{"compound": "YZrNi2Al", "space_group": "Imm2", "method": "DFT-LDA", "calculated bandgap energy [eV]": 0.00}
{"compound": "Fe3Al", "space_group": "Fm-3m", "experiment": "band gap = 0 eV (metallic, no gap)", "method": "WC", "calculated bandgap energy [eV]": 0.00}
{"compound": "Ca₂GeN₄Si", "space_group": "I4̄", "method": "revTPSS", "calculated bandgap energy [eV]": 3.80}
{"compound": "S₂Se₂SrY₂", "space_group": "P2", "system": "SL with (m, n) = (2, 2)", "method": "hybrid DFT (HSE06)", "calculated bandgap energy [eV]": 2.24}
{"compound": "IrCo3", "space_group": "Imm2", "method": "hybrid DFT (HSE06)", "calculated bandgap energy [eV]": 0.00}
{"compound": "HfTiZr2Ta4Ge4", "space_group": "P4mm", "system": "1 + 1 superlattice", "method": "DFT (r2SCAN)", "calculated bandgap energy [eV]": 0.00}
{"compound": "bismuth orthoniobate", "space_group": "P2/c", "experiment": "BiNbO4 (Pnna): optical gap = 3.08 eV (at an unstated temperature, by diffuse reflectance, on a polycrystal)", "method": "DFT (PBEsol)", "calculated bandgap energy [eV]": 2.22}
{"compound": "LaMnGa", "space_group": "P4/nmm", "method": "DFT (PBEsol)", "calculated bandgap energy [eV]": 0.00}
{"compound": "Fe₃Mn", "space_group": "P4/mmm", "method": "DFT-LDA", "calculated bandgap energy [eV]": 0.00}
{"compound": "tetragonal dichromium boride", "experiment": "band gap = 0 eV (tetragonal, metallic, no gap)", "method": "HSE12", "calculated bandgap energy [eV]": 0.00}
{"compound": "Cu₃K₂P₂Rb", "space_group": "R3̄m", "method": "WC", "calculated bandgap energy [eV]": 1.29}
{"compound": "W2Pd4CdAu", "space_group": "R-3m", "system": "2 + 2 superlattice", "method": "DFT (PBEsol)", "calculated bandgap energy [eV]": 0.00}
{"compound": "AsBa₂Cu", "space_group": "Fm3̄m", "method": "mTASK", "calculated bandgap energy [eV]": 1.14}
{"compound": "Bi₂GeS₂Te₂", "space_group": "Imm2", "method": "HSEsol", "calculated bandgap energy [eV]": 0.00}
{"compound": "BaSrCu2Si4", "space_group": "Amm2", "system": "1 + 1 superlattice", "method": "SCAN+rVV10", "calculated bandgap energy [eV]": 0.00}
{"compound": "Al₂PtRh₂Ti₂", "space_group": "P2₁/m", "system": "SL with (m, n) = (2, 2)", "method": "hybrid DFT (HSE06)", "calculated bandgap energy [eV]": 0.34}